First-principles data

lutetium mononitride (Fm$\bar{3}$m) | PBEsol | VRH shear modulus G 156.3 GPa | Young's modulus E in the Hill approximation 370.6 GPa | elastic stiffness coefficient c$_{11}$ 417.1 GPa | elastic stiffness coefficient c$_{12}$ 85.66 GPa | elastic stiffness coefficient c$_{44}$ 150.4 GPa | ν (Hill average) 0.185
spinel zinc gallium oxide | PBEsol+D3 | VRH shear modulus G 81.06 GPa | Young's modulus E in the Hill approximation 213.6 GPa | elastic stiffness coefficient c$_{11}$ 265.0 GPa | elastic stiffness coefficient c$_{12}$ 159.7 GPa | elastic stiffness coefficient c$_{44}$ 108.2 GPa [measured: Young's modulus = 227 GPa (polycrystal)]
SrFCl (P4/nmm) | revPBE+D3(BJ) | VRH shear modulus G 24.46 GPa | Young's modulus E in the Hill approximation 62.57 GPa | elastic stiffness coefficient c$_{11}$ 80.40 GPa | elastic stiffness coefficient c$_{12}$ 22.80 GPa | elastic stiffness coefficient c$_{13}$ 36.28 GPa [measured: C11 = 93.8 GPa (ultrasonic and Brillouin scattering), C12 = 29.6 GPa (ultrasonic and Brillouin scattering)]
cubic perovskite lead metastannate | PET-MAD-S 1.6 (machine-learned potential) | VRH shear modulus G 88.46 GPa | Young's modulus E in the Hill approximation 225.3 GPa | elastic stiffness coefficient c$_{11}$ 299.8 GPa | elastic stiffness coefficient c$_{12}$ 99.02 GPa | elastic stiffness coefficient c$_{44}$ 81.28 GPa
CoAl5 (P4/mmm) | EAM (force field) | VRH shear modulus G 33.60 GPa | Young's modulus E in the Hill approximation 88.64 GPa | elastic stiffness coefficient c$_{11}$ 142.7 GPa | elastic stiffness coefficient c$_{12}$ 55.45 GPa | elastic stiffness coefficient c$_{13}$ 64.77 GPa | elastic stiffness coefficient c$_{33}$ 93.16 GPa
hafnium(IV) selenide (P6$_{3}$/mmc) | PBE+D3(BJ) | VRH shear modulus G 18.58 GPa | Young's modulus E in the Hill approximation 48.17 GPa | energy relative to the 1T phase 176.3 meV atom⁻¹
indium(III) phosphide | RPBE | VRH shear modulus G 30.63 GPa | Young's modulus E in the Hill approximation 77.33 GPa | elastic stiffness coefficient c$_{11}$ 81.49 GPa | elastic stiffness coefficient c$_{12}$ 40.60 GPa | elastic stiffness coefficient c$_{44}$ 40.16 GPa [measured: shear modulus = 36.5 GPa (zincblende, isotropic polycrystal average), Young's modulus = 89 GPa, C11 = 102.2 GPa (single crystal, 298 K), C12 = 57.6 GPa (single crystal, 298 K), C44 = 45.6 GPa (zincblende, 300 K)]
3R-tungsten disulphide | LDA | VRH shear modulus G 50.24 GPa | Young's modulus E in the Hill approximation 121.0 GPa | elastic stiffness coefficient c$_{11}$ 268.8 GPa | elastic stiffness coefficient c$_{12}$ 62.35 GPa | elastic stiffness coefficient c$_{13}$ 18.06 GPa [measured: WS2 (P63/mmc): Young's modulus = 302.4 GPa (monolayer)]
YScGa$_{2}$O$_{6}$ (P$\bar{3}$m1) | SevenNet-0 (machine-learned potential) | VRH shear modulus G 70.34 GPa | Young's modulus E in the Hill approximation 185.0 GPa | elastic stiffness coefficient c$_{11}$ 244.1 GPa | elastic stiffness coefficient c$_{12}$ 125.5 GPa | elastic stiffness coefficient c$_{13}$ 133.0 GPa | elastic stiffness coefficient c$_{33}$ 232.2 GPa
Pb4SSeTe2 (P2/m) | PET-MAD-S 1.6 (machine-learned potential) | VRH shear modulus G 22.20 GPa | Young's modulus E in the Hill approximation 57.13 GPa
PtNi$_{3}$Al$_{4}$ (R3) | MACE-MPA-0 (machine-learned potential) | VRH shear modulus G 73.96 GPa | Young's modulus E in the Hill approximation 193.0 GPa | elastic stiffness coefficient c$_{11}$ 260.2 GPa | elastic stiffness coefficient c$_{12}$ 114.0 GPa | elastic stiffness coefficient c$_{13}$ 121.0 GPa | elastic stiffness coefficient c$_{33}$ 252.2 GPa
w-boron nitride (P6$_{3}$mc) | PBEsol | VRH shear modulus G 388.9 GPa | Young's modulus E in the Hill approximation 873.1 GPa | elastic stiffness coefficient c$_{11}$ 948.7 GPa | elastic stiffness coefficient c$_{12}$ 139.5 GPa | elastic stiffness coefficient c$_{13}$ 61.73 GPa [measured: BN (cubic, F-43m): shear modulus = 405 GPa (polycrystal, 298 K); BN (phase not stated): Young's modulus = 85.5 GPa (ceramic, 298 K, parallel to grain)]